Calculated properties

At the r2SCAN level, monoclinic ZrO2 (space group P21/c) (remark: doubtful: it includes the strain energy of another functional's geometry) shows a ΔH_f of -3.74 eV atom⁻¹. Experimentally, it has a formation enthalpy of -258.5 kcal/mol (monoclinic, 298 K).
According to MACE-MPA-0 (machine-learned potential), a two-dimensional (2D) nanosheet of ZrTiSe₄ (space group P2/m) (number of layers: 1) (remark: doubtful: it includes the strain energy of another functional's geometry) has a ΔH_f of -1.20 eV atom⁻¹.
At the PET-OMat-S (machine-learned potential) level, GeSiC (space group P3m1) shows a ΔH_f of 0.37 eV atom⁻¹.
According to PBEsol, ZrTi₃O₈ (space group Cm) has a ΔH_f of -3.23 eV atom⁻¹.
At the PBEsol level, TaNb₃O₁₀ (space group Pm) shows a ΔH_f of -2.72 eV atom⁻¹.
At the LDA level, K4AgAuBi2 (space group C2/m) shows a ΔH_f of -0.37 eV atom⁻¹.
At the MACE-MPA-0+D3(BJ) (machine-learned potential) level, Th₂Se₃S₃ (space group Pm) shows a ΔH_f of -1.50 eV atom⁻¹.
According to SevenNet-l3i5 (machine-learned potential), PbTi3 (space group P63/mmc) has a ΔH_f of -0.11 eV atom⁻¹.
At the WC level, FeCo₂Ni (space group I4̄m2) (remark: doubtful: it includes the strain energy of another functional's geometry) shows a ΔH_f of -0.03 eV atom⁻¹.
According to PBE, Sn₃Si₂GeC₆ (space group Cm) has a ΔH_f of 0.48 eV atom⁻¹.
At the PBEsol level, AuBiTe₄ (space group P2/m) shows a ΔH_f of -0.09 eV atom⁻¹.
At the r²SCAN+SOC level, Y2ScInN4 (space group I4/mmm) (remark: doubtful: it includes the strain energy of another functional's geometry) shows a ΔH_f of -1.45 eV atom⁻¹.
At the LDA level, Ca₈Bi₃SbO₂ (space group Amm2) shows a ΔH_f of -1.73 eV atom⁻¹.
According to SCAN, B20 FeSi (remark: doubtful: it includes the strain energy of another functional's geometry) has a ΔH_f of -0.40 eV atom⁻¹. Measurements on it find a formation enthalpy of -80.4 kJ/mol (cubic).
According to PBEsol, V₃BiSb (space group R3̄m) has a ΔH_f of -0.03 eV atom⁻¹.
At the r²SCAN+D3(BJ) level, NbWS2Se2 (space group Pm) shows a ΔH_f of -0.96 eV atom⁻¹.
According to PBE+D3(BJ), TaZrTe₄ (space group P2/m) has a ΔH_f of -0.59 eV atom⁻¹.
At the r2SCAN level, Y₄HfZrO₁₀ (space group Amm2) shows a ΔH_f of -3.89 eV atom⁻¹.
According to PBEsol, InGa₄As₅ (space group I4̄) has a ΔH_f of -0.29 eV atom⁻¹.
According to r2SCAN, Pb₂ZrTiO₆ (space group Amm2) (remark: doubtful: it includes the strain energy of another functional's geometry) has a ΔH_f of -2.61 eV atom⁻¹.
According to PBE, Ta₄As₃P (space group C2) has a ΔH_f of -0.62 eV atom⁻¹.
At the r2SCAN level, MgH₂MoO₅ (space group P1̄) (remark: doubtful: it includes the strain energy of another functional's geometry) shows a ΔH_f of -2.06 eV atom⁻¹.
At the PBE+D3(BJ) level, spinel CdIn₂O₄ (remark: doubtful: it includes the strain energy of another functional's geometry) shows a ΔH_f of -1.48 eV atom⁻¹.
At the PET-OMat-S (machine-learned potential) level, δ-WN shows a ΔH_f of -0.21 eV atom⁻¹. Measurements on WN (P-6m2) find a formation enthalpy of -24.5 kJ/mol (δ, WC-type, 298 K).
According to SCAN, CsRbAs₂O₄ (space group Pmc2₁) (remark: doubtful: it includes the strain energy of another functional's geometry) has a ΔH_f of -1.69 eV atom⁻¹.
According to SevenNet-0+D3(BJ) (machine-learned potential), 4H-CdI₂ has a ΔH_f of -0.90 eV atom⁻¹. Experiment gives CdI2 (hexagonal) a formation enthalpy of -203.3 kJ/mol (298 K).
According to PBEsol+D3(BJ), lime (CaO) (remark: doubtful: it includes the strain energy of another functional's geometry) has a ΔH_f of -3.15 eV atom⁻¹. In the lab, CaO (Fm-3m) shows a formation enthalpy of -634.9 kJ/mol, or -3.29 eV/atom (cubic, 298 K).
According to MACE-MPA-0 (machine-learned potential), Cd₄HfSnO₈ (space group P2/m) has a ΔH_f of -1.84 eV atom⁻¹.
According to MACE-MPA-0 (machine-learned potential), Ba2SrCaNb4O12 (space group I4/mmm) has a ΔH_f of -2.89 eV atom⁻¹.
At the rev-vdW-DF2 level, geikielite (MgTiO₃) (space group R3̄) shows a ΔH_f of -3.21 eV atom⁻¹. In the lab, it shows a formation enthalpy of -1570 kJ/mol, or -3.26 eV/atom (298 K, Kubaschewski's thermochemical tables).
At the SevenNet-l3i5+D3(BJ) (machine-learned potential) level, Ba2LaNbO6 (space group C2/m) shows a ΔH_f of -3.06 eV atom⁻¹.
According to PBE, B₆N₃AsP₂ (space group P31m) has a ΔH_f of -0.11 eV atom⁻¹.